DFT-PBEsol gives Ge2HfTiO6 [Pmm2] (remark: doubtful: it includes the strain energy of another functional's geometry) a formation energy of -2.3 eV per atom.
DFT-PBEsol predicts that copper indium selenide (CuIn5Se8) [F-43m, cubic] (remark: without LO-TO splitting) has a highest zone-center phonon of 213 cm⁻¹.
PET-OMat-S+D3(BJ) (machine-learned potential) predicts that ordered Sb2Se0.5Te2.5 [R-3m, rhombohedral] (-2.25% biaxial (001) strain at constant perpendicular cell length) has an energy relative to the unstrained cell of 8.955 meV/atom and a mean in-plane stress, positive in tension of -2.227 GPa.
When unstrained VRh2Sn (I4/mmm) is measured, a = 4.062, c = 7.291 Å (diffraction). DFT-r2SCAN predicts that the V-Rh-Sn compound VRh2Sn [I4/mmm, tetragonal] (ε_biax = +1% in the (001) plane) has a lattice constant a of 4.152 Å, a lattice constant c of 7.138 Å, a density of 10.13 g/cm³, a mean distance to the nearest neighbour of 2.737 Å, a shortest distance from Sn to its first shell of neighbours of 2.737 Å and a longest distance from Sn to its first shell of neighbours of 2.936 Å.
DFT-PBEsol predicts that TiSiC2 [R3m, rhombohedral] (ε_biax = +0.75% in the (0001) plane) has a lowest optical phonon at the zone centre (negative if imaginary) of 168.9 cm⁻¹.
DFT-PBEsol gives ordered InGa0.5Al0.5O3 [P-6m2, hexagonal] (at 8 GPa) a calculated band gap of 2.3 eV.
rVV10 gives GeSc4Te7 [P-3m1] a density of 5.230 g/cm³, a mean distance to the nearest neighbour of 2.920 Å, a lattice constant a of 4.190 Å, a lattice constant c of 23.92 Å and a mean distance from the Sc site to its 6 nearest neighbours of 2.976 Å.
optB88-vdW gives 1T-germanium diselenide [P-3m1, trigonal] (in the SnSe2 lattice) (remark: doubtful) a density of states within about 0.2 eV of the Fermi level of 0.368 states/eV per atom.